{"compound": "cubic ordered Ba0.75Sr0.25Te", "space_group": "Pm-3m", "system": "ε_[110] = +2%, uniaxial", "method": "LDA", "directionally averaged hole effective mass (harmonic mean) [m₀]": 0.324, "E_strain [meV atom⁻¹]": 1.935, "uniaxial stress (tension positive) [GPa]": 0.792}
{"compound": "tetragonal BGaN2", "space_group": "P-4m2", "method": "LDA", "directionally averaged hole effective mass (harmonic mean) [m₀]": 0.544}
{"compound": "Zr4TiO10", "space_group": "R-3m", "method": "PBEsol", "directionally averaged hole effective mass (harmonic mean) [m₀]": 0.854}
{"compound": "cubic Cs3Sb", "system": "ε_[110] = -2.4%, uniaxial", "method": "GLLB-SC", "remark": "doubtful", "directionally averaged hole effective mass (harmonic mean) [m₀]": 0.888}
{"compound": "monoclinic GaO3Sc", "space_group": "C2/m", "method": "r2SCAN", "directionally averaged hole effective mass (harmonic mean) [m₀]": 2.075}
{"compound": "orthorhombic Al2N4ScY", "space_group": "Pmmm", "method": "PBEsol", "directionally averaged hole effective mass (harmonic mean) [m₀]": 0.297}
{"compound": "Ba2SrTi3O9", "space_group": "Cmmm", "system": "at 16 GPa", "method": "PBE+U", "remark": "doubtful", "directionally averaged hole effective mass (harmonic mean) [m₀]": 1.056}
{"compound": "orthorhombic Mg2PbSeTe2", "space_group": "Imm2", "method": "mBJ", "remark": "doubtful", "directionally averaged hole effective mass (harmonic mean) [m₀]": 1.270}
{"compound": "ordered ReSe1.5S0.5", "system": "two-dimensional crystal, under an in-plane biaxial strain of -1.5%", "method": "PBEsol", "directionally averaged hole effective mass (harmonic mean) [m₀]": 1.517, "E_strain [meV atom⁻¹]": 8.582, "average in-plane stress (tensile positive) [N/m]": -2.770}
{"compound": "tetragonal ordered Sr0.5Ca0.5TiO3", "space_group": "I-42m", "system": "under +3% shear between [100] and [001]", "method": "vdW-DF2", "remark": "doubtful", "directionally averaged hole effective mass (harmonic mean) [m₀]": 2.312}
{"compound": "trigonal Se5TeZn6", "space_group": "P3m1", "method": "PBE", "directionally averaged hole effective mass (harmonic mean) [m₀]": 0.268, "shear modulus (VRH average) [GPa]": 25.55, "E_Hill [GPa]": 66.10, "stiffness matrix element C11 [GPa]": 89.35, "stiffness matrix element C12 [GPa]": 39.11}
{"compound": "CsRbSnF6", "space_group": "P3m1", "system": "+1% biaxial strain in the (10-10) plane", "method": "LDA", "remark": "doubtful", "directionally averaged hole effective mass (harmonic mean) [m₀]": 2.598}
{"compound": "monoclinic ordered Mg0.375Cd0.625O", "space_group": "Pm", "method": "PBE", "directionally averaged hole effective mass (harmonic mean) [m₀]": 0.523}
{"compound": "Ga3Sc2AlPN5", "space_group": "P3", "method": "PBEsol", "directionally averaged hole effective mass (harmonic mean) [m₀]": 0.583}
{"compound": "monoclinic ordered In0.4Ga0.4Al0.2P", "space_group": "Cm", "system": "-2% equibiaxial strain in (010)", "method": "PBEsol", "directionally averaged hole effective mass (harmonic mean) [m₀]": 0.241, "E_strain [meV atom⁻¹]": 9.048, "mean in-plane stress (negative in compression) [GPa]": -3.246}
{"compound": "CdTe", "system": "ε_[110] = +1.2%, uniaxial", "method": "GLLB-SC", "directionally averaged hole effective mass (harmonic mean) [m₀]": 0.203, "observed": "unstrained CdTe (F-43m): hole mass = 0.72 mₑ (of the heavy hole)"}
{"compound": "rhombohedral Al2MgO6Zr", "space_group": "R32", "method": "LDA", "directionally averaged hole effective mass (harmonic mean) [m₀]": 0.872}
{"compound": "hexagonal SSeW", "space_group": "P-6m2", "system": "+2.4% equibiaxial strain in (0001)", "method": "GFN1-xTB (tight binding)", "directionally averaged hole effective mass (harmonic mean) [m₀]": 0.663, "E_strain [meV atom⁻¹]": 13.49, "mean in-plane stress (negative in compression) [GPa]": 4.842}
{"compound": "monoclinic ordered GdAl0.5Ga0.5O3", "space_group": "Cm", "method": "PBEsol", "remark": "doubtful", "directionally averaged hole effective mass (harmonic mean) [m₀]": 0.925}
{"compound": "rhombohedral Cl3In", "space_group": "R-3c", "method": "r2SCAN", "remark": "doubtful", "directionally averaged hole effective mass (harmonic mean) [m₀]": 1.158}
{"compound": "CdSnSi2O7", "space_group": "C2", "method": "PBE", "directionally averaged hole effective mass (harmonic mean) [m₀]": 1.918}
{"compound": "hexagonal GaS", "space_group": "P63mc", "system": "under +1.12% shear between [1-100] and [11-20]", "method": "PBE+D3(BJ)", "directionally averaged hole effective mass (harmonic mean) [m₀]": 0.404, "E_strain [meV atom⁻¹]": 0.347, "shear stress τ [GPa]": 0.468}
{"compound": "trigonal ordered Sn0.5Si0.5C", "space_group": "P3m1", "system": "P3m1 ordered phase, 38% dissimilar pairs", "method": "PBE", "directionally averaged hole effective mass (harmonic mean) [m₀]": 0.512, "total energy with respect to the P63mc-ordered phase [meV atom⁻¹]": 8.621}
{"compound": "tetragonal Ba8H2OSb4", "space_group": "I4/mmm", "method": "PBEsol", "directionally averaged hole effective mass (harmonic mean) [m₀]": 0.248}
{"compound": "cubic CsI6RbTe", "space_group": "F-43m", "method": "PBEsol", "remark": "doubtful", "directionally averaged hole effective mass (harmonic mean) [m₀]": 0.749}
{"compound": "tetragonal O6SnSr2Ti", "space_group": "P4/mmm", "system": "under +3.38% shear between [001] and [100]", "method": "LDA", "directionally averaged hole effective mass (harmonic mean) [m₀]": 1.104}
{"compound": "orthorhombic KO6ScSn2", "space_group": "Pmm2", "system": "(010)-plane biaxial strain: +1.5%, cell clamped out of plane", "method": "PBE", "remark": "doubtful", "directionally averaged hole effective mass (harmonic mean) [m₀]": 3.323, "E_strain [meV atom⁻¹]": 3.823}
{"compound": "trigonal ordered MoSe1.5Te0.5", "space_group": "P3m1", "method": "vdW-DF-C09", "directionally averaged hole effective mass (harmonic mean) [m₀]": 1.118}
{"compound": "trigonal ordered PbZnS1.5Se0.5", "space_group": "P3m1", "method": "PBEsol", "directionally averaged hole effective mass (harmonic mean) [m₀]": 0.675}
{"compound": "AlB3N3P", "space_group": "P3m1", "method": "PBE+D3(BJ)", "directionally averaged hole effective mass (harmonic mean) [m₀]": 0.275}
{"compound": "rhombohedral ordered ZnS0.5Te0.5", "space_group": "R3m", "system": "-1.6% equibiaxial strain in (0001)", "method": "PBEsol", "remark": "doubtful: the gap is so narrow that the bands may be inverted", "directionally averaged hole effective mass (harmonic mean) [m₀]": 0.178}
{"compound": "hexagonal CSi", "space_group": "P-6m2", "system": "ε_[1-100] = +1%, uniaxial", "method": "LAK", "remark": "doubtful", "directionally averaged hole effective mass (harmonic mean) [m₀]": 0.807, "observed": "unstrained CSi (α, P63mc): hole mass = 1 m_e (weighted average)"}